Calculations on a Pb substitutional on Sn in SnAuPd2Sb in P3m1 (substituted fraction x = 1/6) with PBEsol yield an electronic density of states near the Fermi level (within about 0.4 eV) of 0.399 states/eV per atom.
With HISS, we obtain for AlRu2Sc3(101) in P4/mmm (film 9.2 angstroms in thickness) a theoretical bandgap of 0.0 eV.
Calculations on AlGa2Mg3 in Ibam with PET-OMat-S (machine-learned potential) yield a G_VRH of 18.26 GPa, a VRH-averaged elastic modulus E of 48.75 GPa, a ν (Hill average) of 0.335, a longitudinal wave velocity of the polycrystalline aggregate of 4.743 km/s, a shear sound speed (polycrystalline) of 2.363 km/s and an elastic Debye temperature θD of 289.6 K.
With MS-B86bl, we obtain for AgAu(001) in Imma (film 12.1 angstroms in thickness) a work function φ of 4.4 eV.
Calculations on a Br substitutional on Se (next to 2 Cd and 2 Zn) in ordered Cd0.25Zn0.75Se in Amm2 (substituted fraction x = 1/16) with r2SCAN yield a theoretical widest gap in the density of states around EF of 1.470 eV and a theoretical energy separation between the highest filled and lowest empty states of 0.000 eV. In experiments on Cd0.25Zn0.75Se (alloy, F-43m), the band gap is 2.46 eV (film, 15 K, photoluminescence).
Calculations on a P substitutional on Se in PbB2Se4 in I422 (substituted fraction x = 1/16) with r2SCAN+rVV10 yield a substitution energy of 1.6 eV.
With r2SCAN, we obtain for Ni substituting for Fe in H2FePO5 in C2/c (1 in 4) (remark: not the ground state; doubtful: the cell isn't fully relaxed) a theoretical widest gap in the density of states around EF of 0.688 eV and a theoretical energy separation between the highest filled and lowest empty states of 0.688 eV.
With r2SCAN+rVV10, we obtain for the (110) surface of NiAu2Zn3 in P4/mmm (8.5 Å film) a work function φ of 4.9 eV.